DFT results

Sn2STe, sheet by PBE+SOC → calculated smallest direct gap 0.583 eV
aluminum nitride by HSE06@PBE → calculated smallest direct gap 5.620 eV; vs experiment: band gap 6.2 eV (2H, direct)
ordered Sn0.5Si0.5C in P6_3mc by PBEsol → calculated smallest direct gap 2.373 eV
Hf3ZrO8 in P1 by optB88-vdW → calculated smallest direct gap 3.891 eV
GaSe in P-6m2 by HSE06@PBE → calculated smallest direct gap 1.518 eV; vs experiment: smallest direct gap 2.03 eV (ε, single crystal, 300 K, from excitonic lineshape fit to absorption edge, E perpendicular to c, optical absorption)
KAgZrS3 in Cmcm by PBEsol → calculated smallest direct gap 0.793 eV
GeS, sheet, +1% biaxial strain in its plane by HSE06@PBE → calculated smallest direct gap 2.686 eV
zinc oxide in P6_3/mmc by GW (G0W0@PBE) → calculated smallest direct gap 1.930 eV; vs experiment: ZnO (P63mc): band gap 3.2 eV (bulk)
β-beryllium oxide by GW (G0W0@PBE) → calculated smallest direct gap 9.981 eV; vs experiment: BeO (wurtzite, P63mc): band gap 10.63 eV (77 K, direct)
LiPS3 in C2/m, uniaxially strained by +2% along [010] by PBEsol → calculated smallest direct gap 2.084 eV
Ga2AlSb2As in P3m1 by AM05 → calculated smallest direct gap 0.222 eV
ordered In0.75Ga0.25Te0.25Se0.75 in P3m1, uniaxially strained by +2% along [11-20] by PBE0 → calculated smallest direct gap 1.494 eV
ordered Hf0.5Ti0.5O2 in Pc, uniaxially strained by +1.2% along [010] by PBEsol → calculated smallest direct gap 2.878 eV
GeTiO4 in P2_1, keeping the GeSiO4 lattice by HSEsol → calculated smallest direct gap 5.876 eV
ordered Al0.25In0.25Ga0.5Sb in P-4m2, (100) in-plane biaxial strain of -0.5% by AM05 (remark: doubtful: the gap is so narrow that the bands may be crossed or inverted) → calculated smallest direct gap 0.132 eV
ordered Mg0.5Zn0.5O in P-6m2, uniaxially strained by +1.6% along [0001] by HSE06@PBE → calculated smallest direct gap 3.801 eV; vs experiment: Mg0.5Zn0.5O (alloy, P63mc): band gap 4.5 eV (film)
SnGeS4, sheet by HSE06@PBE → calculated smallest direct gap 1.893 eV
In2GaAlO6 in R3, at 7.5 GPa by PBE0 → calculated smallest direct gap 4.572 eV
InScSTe2, freestanding sheet, isotropic in-plane strain of -1% by PBEsol → calculated smallest direct gap 1.129 eV
cesium silver indium chloride double perovskite in Fm-3m, uniaxially strained by -1% along [111] by HSE06@PBE → calculated smallest direct gap 2.252 eV
CaPbZrTiO6 in Pm, biaxially strained by +3% in the (010) plane, cell otherwise fixed by optB88-vdW+U → calculated smallest direct gap 3.394 eV
SnWO5 in Pm, (001) in-plane biaxial strain of +1% by GW (G0W0@PBE) → calculated smallest direct gap 2.124 eV
Rb2Sn2Cl3I3 in Pmmm by r2SCAN → calculated smallest direct gap 0.291 eV
sodium niobate in R3m, (0001) in-plane biaxial strain of +0.75% by GW (G0W0@PBE) → calculated smallest direct gap 4.943 eV; vs experiment: unstrained NaNbO3 (Pbcm): smallest direct gap 4.45 eV (295 K, spectroscopic ellipsometry)
Tl4O3, freestanding sheet, isotropic in-plane strain of +1% by LDA → calculated smallest direct gap 1.196 eV
8H-zinc sulphide, biaxially strained by +2% in the (0001) plane, cell otherwise fixed by HSE06@PBE → calculated smallest direct gap 3.155 eV; vs experiment: unstrained ZnS (8H, P63mc): band gap 3.83 eV
wurtzite GaN in P63mc by PBEsol → calculated smallest direct gap 1.895 eV; vs experiment: band gap 3.4 eV (2H)
GaAlSe3 in C2/m, under an applied pressure of 1 GPa by HSE06@PBE → calculated smallest direct gap 1.005 eV
nantokite (copper(I) chloride), uniaxially strained by +2% along [001] by GFN1-xTB (tight binding) → calculated smallest direct gap 1.748 eV; vs experiment: unstrained CuCl (γ, F-43m): band gap 3.39 eV
ordered In0.5Al0.5As0.5Sb0.25P0.25 in Pm, (100) in-plane biaxial strain of -1% by r2SCAN → calculated smallest direct gap 0.745 eV
Ag3SnP7 in P2_1/m, biaxially strained by +3% in the (001) plane, cell otherwise fixed by r2SCAN → calculated smallest direct gap 0.907 eV
AlGaO3 in R3c, +2% biaxial strain in the (11-20) plane by HSE06@PBE → calculated smallest direct gap 5.399 eV; vs experiment: AlGaO3 (alloy, R-3c): band gap 6.45 eV (film, XPS energy-loss onset)